Computed values

| Crystal | Symmetry | lab value | Functional | Remark | Volume [Å³/atom] |
|---|---|---|---|---|---|
| Ge2Si5C | I-4, tetragonal | - | PBE0 | - | 17.5 |
| K2PdS2 | Cmc21 | - | DFT (r2SCAN) | - | 24.9 |
| Y3NiAl3Ge2 | P-62m | volume = 19.31 Å³/atom (diffraction) | DFT (r2SCAN) | - | 19.3 |
| SnGe2SiSeS7 | P1 | - | DFT (PBEsol) | - | 24.6 |
| Hf4S7Se | Cm, monoclinic | - | rVV10 | - | 23.1 |
| Ta2V2N3 | Fmmm, orthorhombic | - | DFT (r2SCAN) | - | 10.8 |
| BaAg3Sb2 | C2/m, monoclinic | - | DFT (r2SCAN) | - | 26.1 |
| Al2AsSb | Fdd2, orthorhombic | - | DFT (r2SCAN) | - | 26.0 |
| Mg2IrSi2 | P4/mbm, tetragonal | - | MACE-MPA-0 (machine-learned potential) | - | 16.1 |
| Ti4PdCo | P2/m, monoclinic | - | EAM (force field) | - | 16.4 |
| V3W2Mo3 | Immm, orthorhombic | - | r2SCAN+SOC | - | 14.7 |
| AuSn5Sb4 | I4/mmm | - | DFT (r2SCAN) | - | 27.7 |
| TiPdSi | P-62m, hexagonal | - | PET-MAD-S 1.6 (machine-learned potential) | - | 14.7 |
| PbSnBeSe3 | P21/m | - | PET-OMat-S (machine-learned potential) | - | 28.2 |
| Ba2Ag2HfS5 | P-1, triclinic | - | DFT (PBEsol) | - | 22.9 |
| MgCdZn2Se4 | Cm, monoclinic | - | PET-OMat-S (machine-learned potential) | - | 25.9 |
| MgHgPb2P4 | I-4, tetragonal | - | r2SCAN0 | - | 26.0 |
| PdTa2Te6 | C2/m, monoclinic | - | rVV10 | - | 28.5 |
| Rb2Cu2Mn2Te3S | C2, monoclinic | - | PET-OMat-S (machine-learned potential) | not the ground state | 28.2 |
| TaWN | P4/nmm | - | MACE-MPA-0 (machine-learned potential) | - | 12.4 |
| MoFe2B4 | Immm, orthorhombic | volume = 8.47 Å³/atom (diffraction) | PET-OMat-S (machine-learned potential) | - | 8.3 |
| TaVCdBr6 | Cm, monoclinic | - | rev-vdW-DF2 | - | 24.9 |
| Li2BrI | I-42d, tetragonal | - | DFT (LDA) | - | 27.0 |
| Zn2SiO4 | I-42m, tetragonal | Zn2SiO4 (R-3): volume = 12.52 Å³/atom (diffraction) | DFT (r2SCAN) | - | 12.3 |